First-principles data

Within r2SCAN+rVV10, C3H10Cl2N2Pt (Pbcm) is found to have a V/N of 10 Å³/atom. When C3H10Cl2N2Pt (Pbcm) is measured, the volume is 10.96 Å³/atom (296 K, diffraction).
Within r2SCAN+rVV10, Y6CSe2 (P21/c) is found to have a V/N of 25 Å³/atom.
YPd4Zn3 (R-3m) was studied in DFT (r2SCAN), where its V/N equals 16 Å³/atom.
Within DFT (r2SCAN), Ti2PtAuAl2 (P-6m2) is found to have a V/N of 16 Å³/atom.
Sc2RuAg2 (I4/mmm) was studied in DFT (r2SCAN), where its V/N equals 18 Å³/atom.
BaNpTcO6 (P312) was studied in DFT (r2SCAN), where its V/N equals 16 Å³/atom.
Within DFT (r2SCAN), AgAu6Zn6 (P6/mmm) is found to have a V/N of 16 Å³/atom.
Ti3Pd4Au (Pmma) was studied in DFT (r2SCAN), where its V/N equals 15 Å³/atom.
CsK2AlAs2 (Ibam) was studied in r2SCAN+rVV10, where its V/N equals 33 Å³/atom.
Within r2SCAN+rVV10, In4PbBi3 (I4/mcm) is found to have a V/N of 29 Å³/atom.
Mg5Zr3 (P4/mmm) was studied in DFT (r2SCAN), where its V/N equals 23 Å³/atom.
Rb3Dy2ErS6 (C2/m) was studied in r2SCAN+rVV10, where its V/N equals 27 Å³/atom.